Crystal	Symmetry	System	Functional	Remark	Result	experiment
tetragonal LaVO4	I41/amd	+1.5% biaxial strain in the (001) plane	r2SCAN	-	volume 15.5 Å3/atom	unstrained LaVO4 (P21/c): volume 13.90 Å³/atom (293 K, diffraction)
hexagonal YPd2Zn3	P6/mmm	-	HSE06	-	lowest Γ-point phonon frequency excluding acoustic modes (imaginary reported as negative) 73.12 1/cm	-
monoclinic H3PO4	Cm	-	HSE06+D3	doubtful: it relaxed to a cell whose proportions differ from the given one's by over 8%	volume 9.6 Å3/atom	H3PO4 (P212121): volume 8.58 Å³/atom (295 K, diffraction)
monoclinic BeCuGaSe3	Cc	-1% biaxial strain in the (001) plane	PBEsol	-	calculated E_gap 1.02 eV	-